DFT results

According to r2SCAN meta-GGA, CdGaAsSe (R3m) has a cell volume per atom of 25.5 Å^3/atom. At the r2SCAN+D3(BJ) level, tetragonal C2HgN2 (No. 122) (at 6 GPa) shows a cell volume per atom of 15.8 Å^3/atom. In experiments on C2HgN2 (I-42d) at ambient pressure, the volume is 20.90 Å³/atom (diffraction). At the DFT-LDA level, tetragonal Au5NiAs (No. 123) shows a DOS near EF (about ±0.2 eV) of 0.549 states/eV per atom, a single-crystal elastic constant C11 of 168.9 GPa, a single-crystal elastic constant C12 of 136.8 GPa, a single-crystal elastic constant C13 of 135.8 GPa, a single-crystal elastic constant C33 of 144.1 GPa and a single-crystal elastic constant C44 of 41.46 GPa. At the DFT-LDA level, orthorhombic NbSnS4 (No. 59) shows a cell volume per atom of 20.1 Å^3/atom. According to sX-LDA, tetragonal LiCd2AlSe4 (No. 82) has an electron band mass of 0.18 m0. According to r2SCAN+D3(BJ), C12H10Cl2HgN2O4 (P-1) has a cell volume per atom of 11.0 Å^3/atom. Experimentally, it has a volume of 11.63 Å³/atom (298 K, diffraction). According to HSE06 hybrid DFT, La2NiCu (P4/mmm) has a DOS near EF (about ±0.2 eV) of 0.600 states/eV per atom and a mean Fermi speed of 6.513 10⁵ m/s. According to PET-OMat-S (machine-learned potential), trigonal BaCaAu2As2 (No. 164) has a compression modulus of 57 GPa. According to HSE06 hybrid DFT, rhombohedral Nb7Ni (No. 166) (+0.5% uniaxial strain along [11-20]) has a calculated band gap of 0.00 eV. At the GGA-PBEsol level, rhombohedral Fe3CoSi4 (No. 146) (+3.6% biaxial strain in the (0001) plane, other dimensions held) shows a net spin moment of 0.36 μB per atom. According to r2SCAN meta-GGA, orthorhombic MgTiAg4 (No. 65) (-0.75% uniaxial strain along [100]) has a DOS near EF (about ±0.2 eV) of 0.436 states/eV per atom, a total energy per atom referenced to zero strain of 0.434 meV/atom and a uniaxial stress σ (positive in tension) of -1.218 GPa. According to r2SCAN meta-GGA, rhombohedral BiNi2GaO6 (No. 146) (-2.4% biaxial strain in the (11-20) plane) has a largest single-site spin moment (m_max) of 1.505 μB, a total energy per atom referenced to zero strain of 10.19 meV/atom and a mean in-plane stress (negative in compression) of -6.620 GPa. At the SevenNet-l3i5 (machine-learned potential) level, tetragonal rutile VO2 (+3% shear strain between [001] and [100]) shows a total energy per atom referenced to zero strain of 2.361 meV/atom and a τ of 2.440 GPa. According to Hartree-Fock, monoclinic Li2CuSbS4 (No. 7) (-1% biaxial strain in the (001) plane) has a calculated band gap of 8.94 eV. At the MS0 level, orthorhombic AuPd3 (No. 65) shows a DOS near EF (about ±0.2 eV) of 1.406 states/eV per atom and a mean Fermi speed of 2.947 10⁵ m/s. According to GGA-PBEsol, Zn3PbCd6S2Te8 (P1) has a formation energy per atom of -0.38 eV atom⁻¹.